| Formula | Space group | Method | Result | experiment |
|---|---|---|---|---|
| CuSi₄P₃ | Pmm2 | HSE06 | computed least direct gap 0.27 eV | - |
| BaSiH₂ | Pnma | HSE06 | computed least direct gap 0.44 eV | - |
| TlLu₂AuSe₄ | R3̄m | HSE06 | computed least direct gap 2.50 eV | - |
| Rb2PdF6 | Fm-3m | HSE06 | computed least direct gap 4.78 eV; density 3.91 g/cm³; energy above competing phases -111 meV/atom | - |
| PbPd₂O₆ | P3̄1m | HSE06 | computed least direct gap 1.27 eV | - |
| Hg₂B₂O₅ | C2/c | r2SCAN+rVV10 | computed least direct gap 3.37 eV | - |
| AuGaCl₅ | C2 | HSE06 | computed least direct gap 2.28 eV | - |
| AgAuBr₄ | C2/c | HSE06 | computed least direct gap 1.58 eV | - |
| PdAs2O6 | P-31m | r2SCANh | computed least direct gap 3.24 eV; density 6.21 g/cm³ | - |
| normal spinel magnesium orthotitanate | - | HSE06 | computed least direct gap 6.30 eV | - |
| Bi₃SbF₁₂ | Pm | HSE06 | computed least direct gap 6.06 eV | - |
| FeSe (iron selenide) | P4/nmm | HSE06 | computed least direct gap 1.65 eV | - |
| Rb₃Ag₃P₂ | R3̄m | HSE06 | computed least direct gap 2.10 eV; density 4.51 g/cm³; energy above competing phases -65 meV/atom | - |
| Ca₃MgSi₂O₈ (tricalcium magnesium disilicate) | P2₁/c | HSE06 | computed least direct gap 6.81 eV; density 3.31 g/cm³; energy above competing phases 36 meV/atom | density 3.33 g/cm³ (merwinite) |
| NaOH·4H2O | Amm2 | r2SCAN+rVV10 | computed least direct gap 4.73 eV | - |
| Na₃BO₃ (sodium orthoborate) | Pmmn | HSE06 | computed least direct gap 4.95 eV | - |
| rock salt lead polonide | - | HSE06 | computed least direct gap 0.65 eV | - |
| U3O6F | P21/m | r2SCAN | computed least direct gap 0.13 eV | - |
| Rb₂AgAuF₈ | Fmmm | HSE06 | computed least direct gap 3.46 eV | - |
| ordered Mg₀.₅Hg₀.₅O | R3̄m | HSE06 | computed least direct gap 3.68 eV | - |
| Li₇Y₃Ag₂P₆ | P31m | HSE06 | computed least direct gap 1.82 eV | - |
| La₂SeS₂ | Pnma | HSE06 | computed least direct gap 1.47 eV | - |
| LiCoAlH5 | P4/nmm | HSE06 | computed least direct gap 1.73 eV | - |
| Cs₄FeCr₂F₁₂ | C2/m | r2SCAN+U | computed least direct gap 3.44 eV | - |
| KCaBi | P4/nmm | HSE06 | computed least direct gap 1.56 eV | - |
| AlTaO₄ (aluminum tantalate) | I4₁md | HSE06 | computed least direct gap 4.35 eV; computed band gap with spin-orbit coupling 4.34 eV; density 7.32 g/cm³; energy above competing phases 51 meV/atom | AlTaO4 (alumotantite, Pbcn): density 7.47 g/cm³ |
| Cs₂AgGaBr₆ | P2₁/m | HSE06 | computed least direct gap 3.25 eV | - |
| Na₅WO₄N | Cmc2₁ | r2SCAN+rVV10 | computed least direct gap 3.73 eV | - |
| ordered Mg₁.₅Zn₁.₅N₂ | I2₁3 | HSE06 | computed least direct gap 1.86 eV; density 4.58 g/cm³ | - |
| Rb2GeBr6 | Fm-3m | HSEsol | computed least direct gap 1.79 eV; density 4.21 g/cm³; energy above competing phases 18 meV/atom | - |
| ScPO₄ (scandium phosphate) | P6₄22 | r2SCAN | computed least direct gap 4.60 eV | - |
| CdSiO₃ (cadmium metasilicate) | R3̄ | HSE06 | computed least direct gap 4.31 eV | CdSiO3 (P21/c): band gap 5.1 eV (powder, 10 K, synchrotron UV-VUV luminescence excitation edge) |